Computed values

[r2SCAN] Zn2Cu9Ge [P4/mmm, tetragonal] (remark: doubtful: the cell may not be fully relaxed): a = 3.707 angstrom, c lattice constant = 10.53 angstrom
[r2SCAN] MgHg5SeTe5 [P1], P substituting for Te (site 2 of 5), 1 in 15: a = 4.555 angstrom, unit cell dimension b = 9.122 angstrom, c lattice constant = 10.16 angstrom, average bond length at the dopant site (4 nearest neighbors) = 2.476 angstrom, change in average atomic volume = -2.141 %
[r2SCAN] Zr10Si7 [P-31m], Ti substituting for Zr (site 1 of 3), 1 in 30: a = 8.088 angstrom, c lattice constant = 5.645 angstrom, average bond length at the dopant site (8 nearest neighbors) = 2.802 angstrom, change in average atomic volume = -0.683 %
[HSE06] Fr5HF4 [I4/m]: a = 9.905 angstrom, c lattice constant = 6.267 angstrom, density = 6.440 g/cm^3, nearest-neighbor distance averaged over all atoms = 3.098 angstrom, shortest interatomic distance = 3.089 angstrom
[r2SCAN] chalcopyrite copper indium sulfide [I-42d, tetragonal], Mo_Cu center, dopant: Mo, 25%: a = 5.651 angstrom, c lattice constant = 11.11 angstrom, average bond length at the dopant site (4 nearest neighbors) = 2.298 angstrom, change in average atomic volume = 4.480 %
[r2SCAN] Zr2SSe3, 2D sheet: a = 3.781 angstrom, unit cell dimension b = 6.546 angstrom, thickness between the outermost atoms = 3.162 angstrom
[r2SCAN] NiHfSi2 [P4/nmm, tetragonal]: a = 3.673 angstrom, c lattice constant = 8.757 angstrom
[r2SCAN] HfCu2 [I4/mmm]: a = 3.255 angstrom, c lattice constant = 8.371 angstrom, density = 11.44 g/cm^3, nearest-neighbor distance averaged over all atoms = 2.628 angstrom, shortest interatomic distance = 2.595 angstrom
[HSE06] SrHOI [P6_3mc, hexagonal]: a = 4.275 angstrom, c lattice constant = 11.58 angstrom, density = 4.195 g/cm^3, nearest-neighbor distance averaged over all atoms = 1.899 angstrom, shortest interatomic distance = 0.966 angstrom
[r2SCAN] Ti2Si3 [Fmmm, orthorhombic]: a = 6.884 angstrom, unit cell dimension b = 7.056 angstrom, c lattice constant = 12.04 angstrom
[PBEsol] TiCo6Al [P4/mmm]: a = 3.569 angstrom, c lattice constant = 6.962 angstrom
[r2SCAN] ZnAcPO [P4/nmm, tetragonal]: a = 4.116 angstrom, c lattice constant = 9.183 angstrom
[r2SCAN] Ge5Si2C [Pm, monoclinic], Sb_Ge center (site 3 of 5), 1 in every 20 substituted: a = 6.562 angstrom, unit cell dimension b = 3.845 angstrom, c lattice constant = 6.582 angstrom, average bond length at the dopant site (4 nearest neighbors) = 2.556 angstrom, change in average atomic volume = 1.878 %
[r2SCAN] dititanium carbide [I4_1/amd, tetragonal]: a = 6.106 angstrom, c lattice constant = 8.618 angstrom
[r2SCAN] CuNa5O2Te [P4/mmm, tetragonal]: a = 4.698 angstrom, c lattice constant = 8.322 angstrom
[HSE06] NaBi3O4Br2 [Amm2]: a = 5.549 angstrom, unit cell dimension b = 5.557 angstrom, c lattice constant = 12.79 angstrom, density = 7.355 g/cm^3, nearest-neighbor distance averaged over all atoms = 2.473 angstrom, shortest interatomic distance = 2.211 angstrom
[r2SCAN] hexagonal Ga2S3 [P61], Te substituting for S (site 3 of 3), 1 in 18: a = 6.547 angstrom, c lattice constant = 18.19 angstrom, average bond length at the dopant site (2 nearest neighbors) = 2.499 angstrom, change in average atomic volume = 2.647 %
[r2SCAN] CoRuZrSc [P4mm, tetragonal], Hf_Sc center, 1 in every 8 substituted: a = 3.211 angstrom, c lattice constant = 6.413 angstrom, average bond length at the dopant site (14 nearest neighbors) = 2.962 angstrom, change in average atomic volume = 0.182 %
[r2SCAN] Au4Pd2Ca [I4/mmm, tetragonal], Cd_Au center, 1 in every 16 substituted: a = 6.939 angstrom, c lattice constant = 5.410 angstrom, average bond length at the dopant site (9 nearest neighbors) = 2.856 angstrom, change in average atomic volume = 0.469 %
[r2SCAN] SrRuFeO6 [P312], Os substituting for Fe, 1 in 6: a = 5.053 angstrom, c lattice constant = 5.385 angstrom, average bond length at the dopant site (6 nearest neighbors) = 1.901 angstrom, change in average atomic volume = 0.961 %
[r2SCAN+D3(BJ)] 1T'-tantalum ditelluride: a = 14.81 angstrom, unit cell dimension b = 3.660 angstrom, c lattice constant = 9.456 angstrom [expt.: a = 14.76, b = 3.63, c = 9.32 Å (X-ray diffraction at room temperature, on the paper's own axes)]
[r2SCAN] AlGa5As4Sb2 [Pmm2, orthorhombic], Si_Ga center (site 2 of 5), 1 in every 10 substituted: a = 4.180 angstrom, unit cell dimension b = 4.119 angstrom, c lattice constant = 17.32 angstrom, average bond length at the dopant site (4 nearest neighbors) = 2.501 angstrom, change in average atomic volume = 0.337 %
[HSE06+D3] SnZrS4 [P2_1/m, monoclinic]: a = 6.071 angstrom, unit cell dimension b = 3.646 angstrom, c lattice constant = 12.73 angstrom, density = 3.987 g/cm^3, nearest-neighbor distance averaged over all atoms = 2.532 angstrom, β angle of the conventional unit cell = 90.60 deg
[r2SCAN] TiMoNi2Al4 [Pmm2], W substituting for Mo, 1 in 4: a = 2.809 angstrom, unit cell dimension b = 4.343 angstrom, c lattice constant = 9.053 angstrom, average bond length at the dopant site (12 nearest neighbors) = 2.761 angstrom, change in average atomic volume = 0.030 %